Computed values

| compound | space group | theory | volume [Å³ per atom] | lab value |
|---|---|---|---|---|
| Pb5S4Se | Immm, No. 71 | PET-OMAD-S (machine-learned potential) | 26.3 | - |
| silicon dicarbide | P-3m1, No. 164 | PBEsol | 9.1 | - |
| Y2ScInN4 (yttrium scandium indium nitride) | R-3m, No. 166 | PBE | 13.5 | - |
| TiNbSi4 (titanium niobium silicide) | Amm2, No. 38 | PBEsol | 14.3 | - |
| BiSbSeTe2 | Pm | PET-MAD-S 1.6+D3(BJ) (machine-learned potential) | 32.1 | - |
| GaB2As3 | Imm2, No. 44 | r2SCAN | 16.4 | - |
| TaNb3N4 | P-6m2 | SevenNet-0 (machine-learned potential) | 10.9 | - |
| TiNiGe (titanium nickel germanide) | Pnma, No. 62 | PBEsol | 13.5 | - |
| zinc blende gallium antimonide | F-43m, No. 216 | PBE | 30.0 | - |
| AgAuTe (silver gold telluride) | Cmcm, No. 63 | PBEsol | 24.5 | - |
| Cu2ZnSnSSe3 | P1, No. 1 | PET-OMat-S (machine-learned potential) | 22.9 | - |
| BaSrScNbO6 | P4/nmm | MACE-MPA-0 (machine-learned potential) | 14.2 | - |
| Ba2PbZn3O6 (barium lead zinc oxide) | C2, No. 5 | PBEsol | 16.2 | - |
| SnGe3Hf2N8 | Pm, No. 6 | PET-MAD-S 1.6 (machine-learned potential) | 14.5 | - |
| Ca2SeTe | R-3m, No. 166 | PBE | 29.5 | - |
| cubic perovskite strontium titanate | - | LDA | 11.5 | volume = 11.85 Å³/atom (diffraction) |